LiAuH2 (R-3m), -1% uniaxial strain along [11-20]
functional: vdW-DF2
volume: 12 Å³ per atom

NaLiMgS2 (P3m1)
functional: PBEsol+D3(BJ)
volume: 18 Å³ per atom

Nb4CuIn (I422)
functional: HSE06
volume: 18 Å³ per atom

Cu2ZnGeTe2Se2 (P1)
functional: BEEF-vdW
volume: 26 Å³ per atom

AuIrSe2 (R-3m)
functional: r2SCAN
volume: 22 Å³ per atom

AgCuF6 (P312)
functional: HISS
volume: 12 Å³ per atom

ScSb2SeS3Br (Cm)
functional: PBEsol
volume: 24 Å³ per atom

Ca2AgInS4 (Cm)
functional: r2SCAN
volume: 27 Å³ per atom

HgPbSn2S3Se (Pm)
functional: r2SCAN
volume: 26 Å³ per atom

AgMgSn (I4mm)
functional: PET-MAD-S 1.6 (machine-learned potential)
volume: 21 Å³ per atom

NbTa2W3 (P4/mmm)
functional: PBEsol
volume: 16 Å³ per atom

Mg3Mn2FePt6 (Cmmm)
functional: MACE-MPA-0 (machine-learned potential)
remark: not the ground state
volume: 15 Å³ per atom

ZnHgO2 (C2/c)
functional: optPBE-vdW
volume: 14 Å³ per atom

MgTiZn (P4/nmm)
functional: r2SCAN
volume: 17 Å³ per atom

Bi2S2BrI (Pmm2)
functional: rev-vdW-DF2
volume: 34 Å³ per atom

PdAuCu2 (R3m)
functional: r2SCAN+rVV10
volume: 14 Å³ per atom

hexagonal close-packed Rh
functional: PBEsol
volume: 14 Å³ per atom
measured: Rh (Fm-3m): volume = 13.75 Å³/atom (diffraction)

NbGe (P213)
functional: r2SCAN-L
volume: 17 Å³ per atom

Rh2CoAl4 (R-3m)
functional: rev-vdW-DF2
volume: 14 Å³ per atom

CsGeF3 (R3c)
functional: SevenNet-0 (machine-learned potential)
volume: 23 Å³ per atom

ScInS3 (P21/m), -0.75% uniaxial strain along [010]
functional: PET-OMat-S+D3(BJ) (machine-learned potential)
volume: 23 Å³ per atom

MoIr5 (Cmmm), at 12 GPa
functional: r2SCAN
volume: 14 Å³ per atom

W2Mo4RuCu (Pmmm)
functional: r2SCAN
volume: 15 Å³ per atom

Li2TlAlSe4 (I-4)
functional: PBEsol
volume: 25 Å³ per atom

MgPd3Cu2 (P-3m1)
functional: r2SCAN
volume: 14 Å³ per atom

KHI2 (I4/mcm), -1.5% biaxial strain in the (001) plane
functional: HSE06
volume: 35 Å³ per atom

IrIn6 (P4/mmm), -2% biaxial strain in the (001) plane
functional: PET-OMAD-S (machine-learned potential)
volume: 23 Å³ per atom

TiPd3 (I4/mmm)
functional: HSE06
volume: 15 Å³ per atom
measured: TiPd3 (Pm-3m): volume = 13.94 Å³/atom (diffraction)

RbMgP3O6 (R3)
functional: PBEsol
volume: 16 Å³ per atom

GaBP2 (R3m), +1.5% uniaxial strain along [1-100]
functional: rev-vdW-DF2
volume: 16 Å³ per atom

In3AlN3As (P3m1)
functional: r2SCAN
volume: 17 Å³ per atom

Zr2Ti3VO2 (Imm2)
functional: HSE06
volume: 14 Å³ per atom